Simulation summary

DFT-r2SCAN run on HfZrO4 (C2/m) finished: E_form = -3.78 eV per atom
PBE+D3(BJ) run on beta-cuprous iodide (P63mc, no. 186) finished: volume per atom = 27.0 Å^3/atom [expt.: volume = 28.51 Å³/atom (diffraction)]
PET-MAD-S 1.6 (machine-learned potential) run on potassium tungsten oxide K3W4O12 (Im-3m, no. 229), +2% uniaxial strain along [001] finished: volume per atom = 12.6 Å^3/atom
DFT-PBEsol run on scandium lutetium aluminum oxide ScLuAl2O6 (I-42m, no. 121) finished: theoretical band-gap energy = 3.00 eV
PET-MAD-S 1.6 (machine-learned potential) run on AlGa2P2As (Imm2, no. 44) (remark: without LO-TO splitting) finished: highest Γ-point phonon frequency = 420 1/cm
DFT-PBEsol run on nickel indium arsenide Ni6InAs (P4/mmm, no. 123), -1.2% biaxial strain in the (100) plane (remark: doubtful) finished: average DOS within approximately ±0.2 eV of the Fermi level = 0.582 states/eV per atom
DFT-r2SCAN run on osmium (Os) (P63/mmc, no. 194), +0.75% biaxial strain in the (0001) plane finished: volume per atom = 14.2 Å^3/atom [expt.: unstrained Os (P63/mmc): volume = 13.99 Å³/atom (diffraction)]
optB88-vdW run on titanium vanadium oxide TiVO4 (Cmmm, no. 65), +3% uniaxial strain along [001] finished: net magnetization = 0.17 Bohr magnetons per atom